DFT results

[r²SCAN] Pd₂Zn₃ in R3̄m: atomic volume = 14.0 Å³ per atom
[sX-LDA] RbLaSnBr6 in P312, -1% biaxial strain in the (11-20) plane: calculated band gap Eg = 3.92 eV
[GGA-PBEsol] TiCuZnIn in F-43m: bulk modulus = 118 GPa
[MACE-MPA-0 (machine-learned potential)] In₃NiSe₆V₂ in P6̄2m: highest Γ-point phonon frequency of the simulation cell = 259.1 cm-1
[r²SCAN] AgIr7 in P4/mmm, -1.5% biaxial strain in the (110) plane, other dimensions held: lowest zone-center optical phonon frequency (negative if imaginary) = 54.01 cm-1
[r²SCAN] GePtY₂ in Amm2: E_form = -1.20 eV per atom
[TASK] GaN₃Sc₂ in P3̄m1, +0.5% biaxial strain in the (0001) plane: calculated band gap Eg = 1.64 eV
[GGA-PBEsol] ordered InP₀.₄As₀.₆ in Cm (remark: without LO-TO splitting): highest phonon wavenumber at q = 0 (without LO–TO splitting) = 314 cm-1
[r²SCAN] P₃Sr in C2/m: lattice parameter a = 11.41 Å, cell parameter along the b axis = 7.537 Å, c-axis lattice parameter = 4.571 Å, density ρ = 3.314 g/cc, mean nearest-neighbour distance = 2.413 Å, cell angle beta (conventional cell) = 113.0 degrees [experiment: a = 9.199 Å (quoted crystal data, on the paper's own axes)]
[TPSS] elpasolite Cl₆Cs₂KSc: E_form = -2.16 eV per atom
[r2SCAN+D3(BJ)] Ga₂Na₂Se₃Te in C2: CBM effective mass = 0.24 m₀
[rVV10] CoNiSi₃W in Pmm2: mean density of states in a window of roughly ±0.4 eV centred on EF = 0.599 states/eV per atom
[r²SCAN] O₆Sr₂TiZr in Pm (remark: without LO-TO splitting): highest phonon wavenumber at q = 0 (without LO–TO splitting) = 834 cm-1
[SOGGA11] Br₂ClTl in P1 (remark: doubtful): CBM effective mass = 0.66 m₀
[GGA-PBEsol] BaGaPt in P4/nmm (remark: without LO-TO splitting): highest phonon wavenumber at q = 0 (without LO–TO splitting) = 181 cm-1
[G0W0+BSE] GaAlB2N4 in Pm: BSE refractive index at 589 nm = 2.204
[GGA-PBEsol] Cl₆CoCs₂ in Fm3̄m: single-crystal elastic constant C44 = 7.10 GPa, highest Γ-point phonon frequency of the simulation cell = 334.1 cm-1, max. atomic spin moment ms = 0.813 Bohr magnetons, Poisson's ratio νH in the Hill approximation = 0.294, polycrystalline longitudinal elastic wave velocity vl = 2.358 km s⁻¹, aggregate shear-wave velocity VS = 1.274 km s⁻¹
[TASK] Mg2Pd2Al in Immm, +1.5% uniaxial strain along [001]: mean density of states in a window of roughly ±0.2 eV centred on EF = 0.341 states/eV per atom
[GGA-PBEsol] AlFe₂ in I4/mmm: total magnetic moment per atom = 1.19 μB per atom
[vdW-DF2] KTlH2F4 in I422: directional harmonic mean hole mass ⟨1/mh*⟩⁻¹ = 1.043 m₀
[HSE06] ZrGeO4 in Cmmm, +1.5% biaxial strain in the (001) plane, other dimensions held: calculated minimum direct energy gap = 3.016 eV, E_strain = 7.008 meV per atom, ⟨σ∥⟩ (tension positive) = 6.809 GPa
[MACE-MPA-0+D3(BJ) (machine-learned potential)] AsBa₂Bi₃Ca₂Zn₂ in Cm: shear modulus (VRH average) = 17.22 GPa, polycrystalline Young's modulus (Hill) = 44.80 GPa, highest Γ-point phonon frequency of the simulation cell = 213.3 cm-1, ΔH_mix relative to BaCaZnBi₂ (Cmc21) and BaCaZnAs₂ (Cmc21) = 36 meV per atom, Poisson's ratio νH in the Hill approximation = 0.301, polycrystalline longitudinal elastic wave velocity vl = 3.065 km s⁻¹
[r²SCAN] In2Al3N5 in R3m, at 10 GPa: atomic volume = 11.8 Å³ per atom
[r²SCAN] Sc2AuIn in P4/mmm, at 1 GPa (remark: doubtful: differences from other cells or methods may come from unequal k-meshes, smearings or other settings; without LO-TO splitting): highest phonon wavenumber at q = 0 (without LO–TO splitting) = 237 cm-1